Computed values

* ZrNiGe (Pnma, No. 62): r2SCAN meta-GGA ρ 7.928 g/cm³, average nearest-neighbour interatomic distance 2.520 Å, a 6.561 Å, b 3.879 Å, lattice parameter c 7.327 Å, mean Zr-site bond distance (CN = 11) 2.884 Å [experiment: a = 6.553, b = 3.883, c = 7.36 Å (quoted from experiment, on the paper's own axes)]
* KTl2InBr4 (P2/m, No. 10): PET-OMat-S (machine-learned potential) mean atomic volume 38.3 Å³/atom
* In4Sb3Se (Pmm2, No. 25): DFT (PBEsol) bulk elastic modulus 55 GPa
* magnesium molybdate (I41/amd, No. 141): MS1 (remark: doubtful: it includes the strain energy of another functional's geometry) ΔHf -2.30 eV atom⁻¹ [experiment: MgMoO4 (C2/m): formation enthalpy = -1400.8 kJ/mol (298 K)]
* Hf3VC4 (I4/mmm, No. 139): HSE06 hybrid DFT density of states within about 0.2 eV of the Fermi energy 0.239 states/eV per atom
* ScAu5 (P-62m, No. 189): DFT (PBEsol) mean atomic volume 17.3 Å³/atom
* tetragonal silicon(IV) sulfide (I-42d, No. 122): r2SCAN meta-GGA bulk elastic modulus 30 GPa
* CuNiSn (P42/mmc, No. 131): AM05 density of states within about 0.2 eV of the Fermi energy 0.430 states/eV per atom
* CdHg2ZnS4 (Cm, No. 8): DFT-LDA mean atomic volume 23.2 Å³/atom
* BeZnS2 (P-4m2, No. 115): DFT (PBEsol) (remark: without LO-TO splitting) highest Γ-point phonon frequency 568 cm-1
* BaMg3 (P63/mmc), on the lattice of CaMg3: r2SCAN meta-GGA average nearest-neighbour interatomic distance 3.207 Å, mean Ba-site bond distance (CN = 12) 3.410 Å
* Hf3TiO8 (C2/m, No. 12), -2.4% biaxial strain in the (001) plane: SevenNet-0 (machine-learned potential) E_strain 12.19 meV atom⁻¹, ⟨σ∥⟩ (tension positive) -6.654 GPa
* MgAl2Se4 (I-4): HSE06 hybrid DFT computed Eg^dir 3.712 eV, VRH shear modulus G 20.56 GPa, VRH-averaged elastic modulus E 51.92 GPa, single-crystal elastic constant C11 53.78 GPa, single-crystal elastic constant C12 22.95 GPa, single-crystal elastic constant C13 30.60 GPa
* Li2In (Cmcm, No. 63): HSE12 mean atomic volume 18.5 Å³/atom
* Rh3Ir (Pm-3m, No. 221), +3% uniaxial strain along [001], other dimensions held: HSE06 hybrid DFT lowest optical-branch frequency at the BZ center (negative for an imaginary mode) 147.0 cm-1
* HgPb2Br4 (C2/m, No. 12): DFT (PBEsol) (remark: without LO-TO splitting) highest Γ-point phonon frequency 123 cm-1
* tialite (aluminium titanate), -2.4% uniaxial strain along [010]: MACE-MPA-0 (machine-learned potential) mean atomic volume 10.4 Å³/atom
* Hf2Mo (Cmcm, No. 63): optB86b-vdW density of states within about 0.2 eV of the Fermi energy 1.120 states/eV per atom
* magnesium boronitride (P63/m, No. 176): PET-OMAD-S (machine-learned potential) single-crystal elastic constant C44 90.86 GPa, Poisson's ratio (Voigt–Reuss–Hill average) 0.236, isotropic aggregate VP 9.281 km s⁻¹, transverse acoustic velocity vT in polycrystalline form 5.452 km s⁻¹, Debye characteristic temperature from elastic data 832.2 K
* Pt2Ni2AgIrAl6 (I4mm, No. 107): PET-OMat-S (machine-learned potential) mean atomic volume 13.9 Å³/atom
* Mg2Cd3S3Te2 (R3m, No. 160), +1.6% uniaxial strain along [11-20], other dimensions held: DFT (PBEsol) (remark: without LO-TO splitting) highest Γ-point phonon frequency 356 cm-1
* t-hafnium dioxide, +3% biaxial strain in the (110) plane, other dimensions held: HSE06 hybrid DFT computed Eg^dir 6.348 eV [experiment: unstrained HfO2 (phase not stated): smallest direct gap = 5.9 eV]
* YPdIn (P-62m, No. 189): WC mean atomic volume 21.3 Å³/atom
* RhAsSe (P213, No. 198), at 10 GPa: r²SCAN+D3(BJ) mean atomic volume 16.5 Å³/atom